{"compound": "CoFe₂Se₄", "space_group": "I-4", "method": "r2SCAN+rVV10", "magnetic moment [Bohr magnetons per atom]": 0.43}
{"compound": "barium nickel vanadate (BaNi₂V₂O₈)", "space_group": "R-3", "method": "r2SCAN", "maximum atomic magnetic moment μ_max [μB]": 1.60, "μ0M [T]": 0.00, "E(lowest non-FM order) − E(FM) [meV per magnetic atom]": -45, "lab value": "ordered moment 1.55 μB (for Ni, 8 K, neutron powder diffraction)"}
{"compound": "elpasolite Cs₂KCoF₆", "system": "no spin", "method": "r2SCAN+U", "atomic volume [Å^3/atom]": 17.5}
{"compound": "Sc₂IrCu", "space_group": "Fm-3m", "method": "PBE", "crystallographic density Dx [g/cm3]": 8.43, "energy above the lowest-energy combination of other phases [meV atom⁻¹]": -44, "atomisation energy per atom [eV atom⁻¹]": 5.47, "D(EF) [per eV per atom]": 0.59}
{"compound": "Cs2CuO2", "space_group": "Ibam", "method": "r2SCAN", "ΔEf [eV atom⁻¹]": -1.00}
{"compound": "RbGdS₂", "space_group": "R-3m", "method": "r2SCAN", "bulk elastic modulus [GPa]": 45}
{"compound": "CsMgSb", "space_group": "P4/nmm", "method": "r2SCANh", "theoretical smallest direct band-gap energy Eg,dir [eV]": 1.65, "crystallographic density Dx [g/cm3]": 4.23}
{"compound": "Be₁₀O₇N₂", "space_group": "R3m", "method": "PBE", "theoretical Eg [eV]": 4.48}
{"compound": "Rb₂WCl₆", "space_group": "Fm-3m", "method": "PBE", "magnetic moment [Bohr magnetons per atom]": 0.22}
{"compound": "LuBS3", "space_group": "R-3c", "system": "no spin", "method": "r2SCAN", "ΔEf [eV atom⁻¹]": -1.34}
{"compound": "MgV₃O₆", "space_group": "R3", "method": "r2SCAN", "ΔEf [eV atom⁻¹]": -2.72}
{"compound": "Li₉Pd₂O₄F₅", "space_group": "Immm", "method": "HSE06", "theoretical Eg [eV]": 3.77}
{"compound": "CsSr(N3)3", "space_group": "C2/c", "method": "r2SCAN", "atomic volume [Å^3/atom]": 16.6}
{"compound": "Ca2FeO3Br", "space_group": "P4/nmm", "method": "r2SCAN+U", "magnetic moment [Bohr magnetons per atom]": 0.00}
{"compound": "XeO₂F₂", "space_group": "Fmm2", "method": "HSE06", "theoretical Eg [eV]": 4.66}
{"compound": "Ru8H3", "space_group": "P-3m1", "system": "no spin", "method": "PBE", "crystallographic density Dx [g/cm3]": 11.55, "atomisation energy per atom [eV atom⁻¹]": 5.46, "D(EF) [per eV per atom]": 0.69}
{"compound": "In2Sn7", "space_group": "R-3m", "system": "compare: mixture", "method": "LDA against the same mixture", "E(compound) − E(competing-phase mixture) in DFT-LDA [meV atom⁻¹]": -1}
{"compound": "LiLu", "space_group": "Pm-3m", "method": "r2SCAN", "crystallographic density Dx [g/cm3]": 6.34, "energy above the lowest-energy combination of other phases [meV atom⁻¹]": 202, "atomisation energy per atom [eV atom⁻¹]": 2.75, "D(EF) [per eV per atom]": 0.81}
{"compound": "Hf2ReTc3", "space_group": "R-3m", "method": "r2SCAN", "crystallographic density Dx [g/cm3]": 13.78, "energy above the lowest-energy combination of other phases [meV atom⁻¹]": 36, "atomisation energy per atom [eV atom⁻¹]": 6.88, "D(EF) [per eV per atom]": 1.05}
{"compound": "K₃InP₂", "space_group": "Ibam", "method": "HSEsol", "magnetic moment [Bohr magnetons per atom]": 0.00}
{"compound": "rubidium tetrafluoroaurate (RbAuF₄)", "space_group": "P4/mbm", "method": "DD-r2SCANH with spin-orbit coupling", "DD-r²SCANH direct–fundamental gap difference Eg,dir − Eg [eV]": 0.05}
{"compound": "CsCoPdF5", "space_group": "Imma", "method": "r2SCAN+U", "crystallographic density Dx [g/cm3]": 4.99, "energy above the lowest-energy combination of other phases [meV atom⁻¹]": -2}
{"compound": "stibivanite (VSb₂O₅)", "space_group": "C2/c", "method": "r2SCAN+U+rVV10", "crystallographic density Dx [g/cm3]": 5.40, "energy above the lowest-energy combination of other phases [meV atom⁻¹]": 31, "lab value": "density 5.12 g/cm³ (stibivanite)"}
{"compound": "Ca₃Si₈P₈Cl₆", "space_group": "P312", "method": "r2SCAN+rVV10", "crystallographic density Dx [g/cm3]": 2.20, "energy above the lowest-energy combination of other phases [meV atom⁻¹]": 26, "atomisation energy per atom [eV atom⁻¹]": 4.35}